DFT results

GeSiSb<sub>2</sub>O (space group Cc, monoclinic), +1% uniaxial strain parallel to [001] | GGA-PBEsol | volume per atom: 24.0 A^3/atom
PbGeCSi (space group P3m1, trigonal) | GGA-PBEsol | volume per atom: 19.8 A^3/atom
HfSi<sub>3</sub>O<sub>8</sub> (space group C2, monoclinic) | CHGNet 0.3.0+D3(BJ) (machine-learned potential) | volume per atom: 16.5 A^3/atom
Sr<sub>2</sub>AlNbO<sub>6</sub> (space group P4/mmm, tetragonal) | GGA-PBE | volume per atom: 12.3 A^3/atom
InNaO (space group P-42m, tetragonal) | GGA-PBEsol | volume per atom: 21.4 A^3/atom
TaWN<sub>2</sub> (space group Imm2, orthorhombic) | GGA-PBE | volume per atom: 10.6 A^3/atom
BiTaO4 (space group P-4m2) | GGA-PBE | volume per atom: 12.8 A^3/atom [observed: BiTaO4 (Pnna): volume 13.72 Å³/atom (diffraction)]
TlCrSiO4 (space group P213) | PBE+U | volume per atom: 18.1 A^3/atom
alpha′-Ag<sub>3</sub>In, biaxially strained by +1.5% in the (110) plane | revPBE+D3(BJ) | volume per atom: 17.8 A^3/atom [observed: unstrained Ag3In (Pm-3m): volume 17.79 Å³/atom (diffraction)]
CoNiSi4 (space group R-3m), -0.8% uniaxial strain along [0001] | PET-MAD-S 1.6 (machine-learned potential) | volume per atom: 12.6 A^3/atom
LaPt<sub>2</sub>GeSi (space group Pmm2, orthorhombic), biaxially strained by +4.5% in the (100) plane | PET-OMat-S (machine-learned potential) | volume per atom: 19.9 A^3/atom
alpha-MnTe, biaxially strained by -3% in the (0001) plane | GGA-PBE | volume per atom: 22.4 A^3/atom [observed: unstrained MnTe (P63/mmc): volume 25.20 Å³/atom (diffraction)]
TlI (space group Fm-3m) | GGA-PBE | volume per atom: 45.0 A^3/atom [observed: TlI (Pm-3m): volume 36.99 Å³/atom (diffraction)]
Al<sub>2</sub>Se<sub>3</sub> (space group C2/m, monoclinic) | GGA-PBE | volume per atom: 22.8 A^3/atom [observed: Al2Se3 (Cc): volume 24.63 Å³/atom (diffraction)]
Na (space group Im-3m) | GGA-PBE | volume per atom: 36.6 A^3/atom [observed: volume 39.49 Å³/atom (293 K, diffraction)]
Cu | LDA | volume per atom: 10.9 A^3/atom [observed: volume 11.81 Å³/atom (diffraction)]